When rhodium (P63/mmc) ((0001) plane strained biaxially by -2%) is calculated with LDA (remark: doubtful), the average Fermi velocity is 4.575 10⁵ m/s.
When CdAu2Al (P4/mmm) is calculated with r2SCAN, the phonon-limited basal-plane resistivity at 300 K is 11.61 μΩ·cm, the 300 K lattice-scattering resistivity along c is 12.39 μΩ·cm, the electron-phonon coupling constant λ is 0.609 and the 300 K electron mean free path is 10.34 nm.
When Ti4PtAg (P4/mmm) is calculated with r²SCAN+SOC, the atomic volume is 16.6 A^3/atom.
When CsRbBr2F2 (I4mm) is calculated with PET-MAD-S 1.6 (machine-learned potential), the C44 is 4.66 GPa, the Poisson's ratio (Hill) is 0.328, the v_L (polycrystal) is 2.845 km/s, the polycrystalline shear wave velocity is 1.440 km/s and the θ_D from elastic constants is 156.3 K.
When LaTi2Ge4 (I4/mmm) is calculated with PET-OMat-S (machine-learned potential), the C11 is 104.8 GPa, the C12 is 117.5 GPa, the C13 is 52.55 GPa, the C33 is 178.6 GPa and the C44 is 30.04 GPa.
We ran MACE-MPA-0 (machine-learned potential) on La2OSe2 (Ibam) and found that its atomic volume is 24.3 A^3/atom.
When β-aluminum titanate (Cmcm) (uniaxially strained by +2.4% along [010], zero transverse strain) is calculated with PBEsol, the calculated direct band gap is 3.264 eV.
We ran r2SCAN on RbLiCdO2 (P3m1) and found that its electron effective mass is 0.31 m_0.
When NaBaTeF (P4/nmm) is calculated with PET-MAD-S 1.6 (machine-learned potential), the arithmetic mean of the Voigt and Reuss shear moduli is 17.48 GPa, the Young's modulus (Voigt–Reuss–Hill average) is 44.43 GPa, the C11 is 65.11 GPa, the C12 is 11.44 GPa, the C13 is 24.59 GPa and the C33 is 41.46 GPa.
When ZrWCoSi2 (F222) is calculated with PBEsol, the net magnetization is 0.23 μB/atom.
We ran r²SCAN+rVV10 on LaTi2Ni (P4/mmm) and found that its near-Fermi-level density of states (DOS, window half-width ≈ 0.2 eV) is 1.265 states/eV per atom.
When Ga5Al3N7P (P3m1) is calculated with PBEsol (remark: without LO-TO splitting), the maximum zone-center phonon frequency (no LO-TO splitting) is 775 1/cm.
When TaTe2H (R3m) is calculated with rVV10, the formation energy per atom is -0.32 eV/atom.
We ran PBEsol on Ti4RhCu (P4/mmm) (remark: without LO-TO splitting) and found that its maximum zone-center phonon frequency (no LO-TO splitting) is 327 1/cm.
We ran PBEsol on HfCoCuAl (Pmm2) (on the lattice of TiCoCuAl) and found that its near-Fermi-level density of states (DOS, window half-width ≈ 0.2 eV) is 0.587 states/eV per atom, its average Fermi velocity is 4.113 10⁵ m/s, its direction-averaged Drude plasma frequency is 5.030 eV and its directionally averaged resistivity–mean free path product is 9.333 10⁻¹⁶ Ω m².
We ran r2SCAN on scheelite-type hafnium silicate ((110) plane strained biaxially by -1.2%) and found that its atomic volume is 9.6 A^3/atom. As measured, unstrained HfSiO4 (I41/amd) has a volume of 10.73 Å³/atom (diffraction).
We ran r2SCAN on Ti3Zn6Si2Ge (C2/m) and found that its near-Fermi-level density of states (DOS, window half-width ≈ 0.4 eV) is 0.321 states/eV per atom, its highest phonon frequency at q = 0 for the cell used in the calculation is 343.1 1/cm and its mixing enthalpy with respect to P4/mmm TiZn2Si and P4/mmm TiZn2Ge is 1.301 meV atom⁻¹.
When ScYAl2N4 (P2/m) is calculated with PBEsol, the atomic volume is 10.5 A^3/atom.
When NbPdS2 (P-6m2) is calculated with PBEsol, the atomic volume is 17.2 A^3/atom.
When CaCdHgF6 (Imm2) (keeping the SrCaHgF6 lattice) is calculated with PBEsol, the calculated E_gap is 2.37 eV.
When AlZn2SbSO5 (P1) is calculated with LDA, the electron effective mass is 0.22 m_0.
We ran MACE-MPA-0+D3(BJ) (machine-learned potential) on YBiO2I2 (P4mm) ((001) plane strained biaxially by +2%) (remark: without LO-TO splitting) and found that its maximum zone-center phonon frequency (no LO-TO splitting) is 454 1/cm.
When HfZrCO (P4/mmm) is calculated with LDA, the lowest zone-centre optic mode frequency (negative when imaginary) is 166.4 1/cm.
When BaRhCoAs2 (F222) is calculated with LDA, the atomic volume is 19.4 A^3/atom.
We ran PBEsol on BaSrCd2O2S2 (P3m1) and found that its lowest zone-centre optic mode frequency (negative when imaginary) is 49.39 1/cm, its ⟨ε_∞⟩ is 5.094, its polarization-averaged long-wavelength refractive index is 2.257 and its optical birefringence (extraordinary minus ordinary) is -0.178.
When PtSeO4 (I-4) (keeping the PtSO4 lattice) is calculated with B1WC, the calculated E_gap is 2.68 eV.
When Mo3AlGa2Sb3 (Fmm2) ((100) plane strained biaxially by -2.4%) is calculated with PBEsol, the calculated E_gap is 0.00 eV.
When Ni4In7Sn (P-43m) is calculated with SCAN, the calculated E_gap is 0.00 eV.
When potassium hexafluorotantalate (Fm-3m) (keeping the TlTaF6 lattice) is calculated with HSE06, the calculated direct band gap is 8.664 eV.
When BaRaCaWO6 (F-43m) is calculated with PET-MAD-S 1.6 (machine-learned potential), the bulk modulus B_0 is 106 GPa.
When NaIn3P2Te2 (P-4m2) ((001) plane strained biaxially by -3%) is calculated with HSE06, the unit cell dimension a is 4.181 Å, the c lattice constant is 13.88 Å, the ρ is 4.685 g/cm^3, the mean NN distance is 2.666 Å, the shortest bond length from Te to its first coordination sphere is 2.754 Å and the largest Te–ligand distance in the first coordination shell is 3.037 Å.
When alpha-tin (Fd-3m) ((110) plane strained biaxially by +1%) is calculated with PBEsol, the lowest zone-centre optic mode frequency (negative when imaginary) is 179.6 1/cm.